Computed values

Within DFT-PBEsol, trigonal Ga$_2$Ni$_2$MgLa in P-3m1, No. 164 (at 3 GPa) is found to have an electronic DOS in a window of about ±0.2 eV centered on the Fermi energy of 0.602 states/eV per atom. Within r2SCAN+rVV10, orthorhombic Fe$_2$Sr$_3$O$_5$ in Immm, No. 71 (at 6 GPa) is found to have an electronic DOS in a window of about ±0.2 eV centered on the Fermi energy of 0.223 states/eV per atom, a spin polarisation near the Fermi level of -68.62 % and a max. atomic spin moment m$_s$ of 3.202 μB. Experiment gives Fe2Sr3O5 (Immm) an ordered moment of 2.76 μB (for Fe, at 1.4 K, by neutron diffraction, on a powder). tetragonal In$_5$RuY in P4/mmm, No. 123 was studied in HISS+SOC, where its electronic DOS in a window of about ±0.2 eV centered on the Fermi energy equals 0.291 states/eV per atom. Within DFT (LDA), GeSn9 in R3m (+1.5% biaxial strain in the (0001) plane) is found to have an electronic DOS in a window of about ±0.2 eV centered on the Fermi energy of 0.056 states/eV per atom, an elastic strain energy of 4.608 meV atom⁻¹ and a mean in-plane normal stress in the tension-positive convention of 1.475 GPa.